DFT results

When rhombohedral double perovskite TaBiBa₂O₆ is calculated with DFT-LDA, the electron effective mass is 0.46 electron masses.
We ran DFT-LDA on CdMg2Sn (space group F-43m) (remark: doubtful) and found that its density of states within about 0.2 eV of the Fermi level is 0.421 states/eV per atom.
When hcp hafnium metal is calculated with r²SCAN (remark: without LO-TO splitting), the highest zone-center phonon is 90 cm⁻¹.
When Ti₃GeS₄O (space group P6̄m2, hexagonal) is calculated with CHGNet 0.3.0 (machine-learned potential), the shear modulus (Hill average) is 22.30 GPa, the Young's modulus (Hill average) is 61.00 GPa, the elastic constant C11 is 107.7 GPa, the elastic constant C12 is 90.44 GPa, the elastic constant C13 is 22.80 GPa and the elastic constant C33 is 204.7 GPa.
We ran GGA-PBE on ordered Al₀.₇₅Ga₀.₂₅Sb₀.₅As₀.₅ (space group Fmm2, orthorhombic) (-0.8% biaxial strain parallel to (001)) and found that its lattice constant a is 8.384 Å, its lattice constant b is 8.399 Å, its lattice constant c is 12.07 Å, its density is 4.252 g/cm³, its mean distance to the nearest neighbour is 2.550 Å and its shortest distance from As to its first shell of neighbours is 2.515 Å.
When YAl₅N₆ (space group P4/mmm, tetragonal) is calculated with BLYP (remark: doubtful: it includes the strain energy of another functional's geometry), the formation energy is -1.30 eV per atom.
When VSiC₂ (space group P6₃mc, hexagonal) is calculated with PET-OMat-S (machine-learned potential), the elastic constant C44 is 50.60 GPa.
When Ga3PAs2 (space group Imm2) is calculated with GGA-PBEsol, the volume is 21.8 Å³ per atom.
When L12 MnPt3 (space group Pm-3m) is calculated with GGA-PBEsol, the density is 18.36 g/cm³, the mean distance to the nearest neighbour is 2.736 Å, the lattice constant a is 3.869 Å and the mean distance from the Pt site to its 12 nearest neighbours is 2.736 Å. In the lab, it shows a = 3.9 Å (diffraction).
We ran PW91 on ReWS₄ (space group P6̄m2, hexagonal) (external pressure of 4.5 GPa) and found that its magnetic moment is 0.00 μB per atom.
We ran WC on a two-dimensional crystal of thallous iodide (under an in-plane biaxial strain of +1%) and found that its calculated band gap is 2.71 eV.
When a two-dimensional crystal of gallium(II) telluride is calculated with GGA-PBE, the electron effective mass is 0.28 electron masses.
When Ti₂NiFeO₆ (space group R3, rhombohedral) is calculated with GGA-PBE, the density is 4.887 g/cm³, the mean distance to the nearest neighbour is 1.929 Å, the lattice constant a is 5.090 Å, the lattice constant c is 13.91 Å and the mean distance from the Fe site to its 6 nearest neighbours is 2.099 Å.
We ran GGA-PBE on PtNi3Si4 (space group Pm) and found that its lattice constant a is 5.285 Å, its lattice constant b is 3.436 Å, its lattice constant c is 5.761 Å, its density is 7.676 g/cm³, its mean distance to the nearest neighbour is 2.324 Å and its β of the conventional cell is 90.22 °.
When B2 CoTi (space group Pm3̄m, cubic) is calculated with GGA-PBE (remark: doubtful), the volume is 13.1 Å³ per atom.
When Pb3HfNb2O9 (space group P4/mmm) (on the lattice of Pb3HfTi2O9) is calculated with GGA-PBE, the mean distance to the nearest neighbour is 2.174 Å and the mean distance from the Nb site to its 6 nearest neighbours is 2.012 Å.
We ran MACE-MPA-0 (machine-learned potential) on lanthanum platinum bismuthide (space group F4̄3m, cubic) (fixed DyPtBi cell) and found that its shear modulus (Hill average) is 36.61 GPa, its Young's modulus (Hill average) is 100.8 GPa, its elastic constant C11 is 205.1 GPa, its elastic constant C12 is 100.8 GPa, its elastic constant C44 is 28.79 GPa and its Poisson's ratio (Hill average) is 0.376.
When VCoRb₄O₆ (space group Amm2, orthorhombic) is calculated with r²SCAN, the calculated gap between filled and empty bands at the mesh's k-points, which can be wider than the band gap (0 if under 0.1 eV) is 1.46 eV.
When La (space group Im-3m) (at 4 GPa) is calculated with DFT-LDA, the density of states within about 0.2 eV of the Fermi level is 2.637 states/eV per atom and the mean Fermi velocity is 3.571 10⁵ m/s.
We ran GFN1-xTB (tight binding) on GaB₅N₄P₂ (space group P3m1, trigonal) and found that its volume is 11.0 Å³ per atom.
We ran GGA-PBEsol on hexagonal Gd2O3 (space group P-3m1) and found that its largest spin moment on one atom is 6.778 μB and its energy relative to the C2/m structure is 6.71 meV/atom.
When Ni₂LiSi (space group P6₃/mmc, hexagonal) is calculated with vdW-DF-cx (remark: doubtful), the density of states within about 0.2 eV of the Fermi level is 0.556 states/eV per atom.
When Bi₃Ba₄ (space group I4̄3d, cubic) ((111) plane strained biaxially by +1.5%, remaining dimensions unchanged) is calculated with GGA-PBEsol (remark: doubtful), the density of states within about 0.4 eV of the Fermi level is 0.626 states/eV per atom.
When a two-dimensional crystal of bismuth trisulfide (fixed Bi₂Se₃ cell) is calculated with r²SCAN, the calculated smallest direct gap is 1.639 eV.
We ran PET-OMAD-S (machine-learned potential) on ordered W₀.₅Mo₀.₅N (space group P3̄m1, trigonal) and found that its energy relative to the P-6m2 order with 12% unlike pairs is -4.697 meV/atom.
When wurtzite zinc(II) sulfide (space group P6₃mc, hexagonal) (ε = -3.6% along [112̄0], all other strain components zero) is calculated with GGA-PBE, the hole mass (harmonic mean over directions) is 0.456 m_e. In experiments on unstrained ZnS (P63mc), the hole mass is 0.49 m_e (in the basal plane, top).
We ran GGA-PBE on AlGa₅As₆ (space group C222, orthorhombic) (-1% biaxial strain parallel to (001)) and found that its longest distance from Al to its first shell of neighbours is 2.475 Å and its strain normal to the (001) plane is 0.883 %.
When aluminium tantalate (space group C2/m, monoclinic) (-0.75% biaxial strain parallel to (001)) is calculated with GGA-PBE (remark: doubtful), the electron effective mass is 1.25 electron masses.
When B2 nickel monoaluminide is calculated with AM05, the volume is 11.7 Å³ per atom. When NiAl (Pm-3m) is measured, the volume is 11.96 Å³/atom (diffraction).
When CoRu (space group P3m1, trigonal) (-1% biaxial strain parallel to (0001)) is calculated with r²SCAN (remark: doubtful), the volume is 12.1 Å³ per atom.
When hafnium(IV) telluride (space group Pa3̄, cubic) is calculated with LDA (VWN) (remark: doubtful: it includes the strain energy of another functional's geometry), the energy relative to the octahedral (1T) structure is 282.6 meV/atom.
We ran SevenNet-0 (machine-learned potential) on a two-dimensional crystal of hafnium silicon telluride (under an in-plane biaxial strain of +0.5%) and found that its lowest optical phonon at the zone centre (negative if imaginary) is 41.59 cm⁻¹.